Computed values

Task: estimate the SevenNet-l3i5 (machine-learned potential) result for MnFe2Pt3Ni6 [Pmm2] (+3% shear strain between [001] and [100]).
Answer: energy relative to the unstrained structure 2.970 meV/atom and shearing stress 2.573 GPa

Task: estimate the revPBE result for NaBiS2 [R-3m].
Answer: volume 25.6 Å^3/atom

Q: What does DFT-r2SCAN give for Mg1 O5 Zn4 [C2/m, No. 12] (under biaxial strain of -0.5% in the (001) plane) (remark: without LO-TO splitting)?
A: The highest Γ-point phonon frequency is 531 cm⁻¹.

Q: What does HSE06@PBE give for WMoSe4 [P-6m2]?
A: The calculated lowest direct band-gap energy E_dir is 1.673 eV.
When WMoSe4 (alloy, P63/mmc) is measured, the smallest direct gap is 1.6 eV (80 K, reflectance).

Q: What does DFT-PBEsol give for a nanosheet of P1 Si1?
A: The electron affinity (EA) is 4.00 eV.

Task: estimate the optB88-vdW result for Hf1 Se4 Zr1 [P2₁/c, No. 14] (remark: doubtful: it includes the strain energy of another functional's geometry).
Answer: formation enthalpy -1.26 eV/atom

Task: estimate the r²SCAN+D3(BJ) result for Sn2Pt2S7Se [Cm] (-3% uniaxial strain along [100]).
Answer: unit-cell edge length a 12.78 Å, cell length b 3.627 Å, cell length c 12.46 Å, ρ_calc 6.010 g/cm3, nearest-neighbor distance averaged over all atoms 2.453 Å and smallest first-neighbour distance of platinum 2.381 Å

Q: What does SevenNet-0 (machine-learned potential) give for ThSe2 [Pnma]?
A: The volume is 25.8 Å^3/atom.
Experimentally, it has a volume of 25.41 Å³/atom (diffraction).

Q: What does PBE+D3(BJ) give for Ga4 S2 Se1 Te1 [P3m1, No. 156] (-2% axial strain in the [11̄00] direction) (remark: without LO-TO splitting)?
A: The highest Γ-point phonon frequency is 339 cm⁻¹.

Task: estimate the DFT-PBEsol result for Al2 Ga2 O8 Si1 [C2/m, No. 12].
Answer: ρ_calc 4.491 g/cm3, nearest-neighbor distance averaged over all atoms 1.816 Å, unit-cell edge length a 12.00 Å, cell length b 2.894 Å, cell length c 9.188 Å and lattice parameter β (conventional cell) 125.9 degrees

Q: What does PET-OMat-S (machine-learned potential) give for C3 Si2 Sn1 [P6₃mc, No. 186]?
A: The formation enthalpy is 0.23 eV/atom.

Q: What does rVV10 give for Hf1 Se2 [P6₃/mmc, No. 194] (remark: without LO-TO splitting)?
A: The highest Γ-point phonon frequency is 220 cm⁻¹.

Task: estimate the HSE06@PBE result for a sheet of GeSe.
Answer: electron affinity (EA) 3.14 eV

Q: What does DFT-PBEsol give for Mg3 O4 Sn1 [Pm3̄m, No. 221]?
A: The volume is 11.7 Å^3/atom.

Task: estimate the MACE-MPA-0 (machine-learned potential) result for N2 Nb1 V1 [Pmma, No. 51] (under biaxial strain of +1.5% in the (010) plane, other dimensions fixed).
Answer: energy relative to the unstrained structure 8.170 meV/atom and avg. in-plane stress (+ = tension) 8.505 GPa

Q: What does DFT (LDA) give for a sheet of Ga2TeSe (remark: doubtful)?
A: The IP is 5.64 eV.

Task: estimate the DFT (LDA) result for a nanosheet of Mo2 S3 Se1 (remark: doubtful).
Answer: electron affinity (EA) 4.09 eV

Q: What does DFT-PBE give for N8 Pb1 Si5 [I4̄, No. 82] (using the GeSi₅N₈ cell parameters)?
A: The nearest-neighbor distance averaged over all atoms is 1.728 Å and the avg. NN distance at the Pb site (4 neighbors) is 2.016 Å.

Q: What does DFT-PBE give for Ni6 Sb1 Se2 [I4mm, No. 107]?
A: The density of states within about 0.2 eV of the Fermi energy is 0.933 states/eV per atom.

Q: What does DFT-r2SCAN give for Pt3 Ru5 [P6̄m2, No. 187] (under biaxial strain of +2.4% in the (0001) plane, other dimensions fixed)?
A: The nearest-neighbor distance averaged over all atoms is 2.682 Å, the smallest first-neighbour distance of platinum is 2.763 Å and the d_max from Pt to its first coordination shell is 2.906 Å.

Q: What does DFT-PBEsol give for Cu1 Mg1 O2 [P4/mmm, No. 123]?
A: The volume is 14.1 Å^3/atom.

Task: estimate the DFT-PBEsol result for chalcopyrite ZnGeP₂ (+0.5% axial strain in the [001] direction) (remark: without LO-TO splitting).
Answer: highest Γ-point phonon frequency 385 cm⁻¹
In experiments on unstrained ZnGeP2 (I-42d), the highest zone-centre phonon is 399 cm⁻¹ (optical phonon spectroscopy).

Task: estimate the DFT-r2SCAN result for Mg1 O2 Zn1 [C2/m, No. 12] (+3% axial strain in the [010] direction).
Answer: calculated lowest direct band-gap energy E_dir 2.579 eV
When Mg1 O2 Zn1 (alloy, P63mc) is measured, the band gap is 4.5 eV (film).

Q: What does DFT-PBEsol give for α-MoSi₂?
A: The density of states within about 0.2 eV of the Fermi energy is 0.086 states/eV per atom, the Hill-averaged shear modulus GH is 189.9 GPa, the Young's modulus (Voigt–Reuss–Hill average) is 442.4 GPa, the relative total energy (P6222 phase taken as zero) is -27.48 meV/atom, the Poisson's ratio (Voigt–Reuss–Hill average) is 0.165 and the polycrystalline longitudinal elastic wave velocity vl is 8.640 km/s.
When MoSi2 (I4/mmm) is measured, the shear modulus is 164.8 GPa (tetragonal, sample density 5.991 g/cm3, about 96% dense), the Young's modulus is 440 GPa (at room temperature) and the Poisson's ratio is 0.15 (single crystal, ultrasonic pulse echo at room temperature).

Q: What does DFT-PBEsol give for LiSbS2 [C2/c] (-0.8% uniaxial strain along [010]) (remark: doubtful)?
A: The nearest-neighbor distance averaged over all atoms is 2.620 Å, the smallest first-neighbour distance of antimony is 2.604 Å and the d_max from Sb to its first coordination shell is 2.756 Å.

Task: estimate the DFT-PBEsol result for Ni1 Pd2 Pt1 Si4 [Pm, No. 6] (under biaxial strain of -2% in the (010) plane).
Answer: d_max from Ni to its first coordination shell 2.809 Å and strain along the (010) plane normal 2.677 %

Q: What does optB88-vdW give for Ga1 In1 S2 [P6̄m2, No. 187] (under biaxial strain of +4.5% in the (0001) plane, other dimensions fixed)?
A: The energy relative to the unstrained structure is 31.12 meV/atom and the avg. in-plane stress (+ = tension) is 3.997 GPa.

Task: estimate the DFT-PBEsol result for In2Au2O3Te3 [C2].
Answer: calculated VBM–CBM gap 0.00 eV

Task: estimate the DFT-r2SCAN result for C2 Hf1 Ta1 [P4/mmm, No. 123].
Answer: elastic stiffness coefficient c13 127.8 GPa, elastic stiffness coefficient c33 641.7 GPa, elastic stiffness coefficient c44 201.2 GPa, Poisson's ratio (Voigt–Reuss–Hill average) 0.204, polycrystalline longitudinal elastic wave velocity vl 6.587 km/s and vt (polycrystal) 4.019 km/s

Q: What does DFT-PBE give for Ba1 Bi4 Ca1 Mn2 [P4mm, No. 99] (remark: not the ground state; doubtful: it includes the strain energy of another functional's geometry)?
A: The formation enthalpy is -0.29 eV/atom.

Task: estimate the PBE0@PBE result for Al1 As2 Li3 Mo2 O14 [P1̄, No. 2] (+1.2% axial strain in the [001] direction).
Answer: calculated VBM–CBM gap 5.46 eV

Task: estimate the PET-OMat-S (machine-learned potential) result for Cr2 Mo1 Nb1 P4 [Pm, No. 6] (P = 6 GPa).
Answer: volume 13.7 Å^3/atom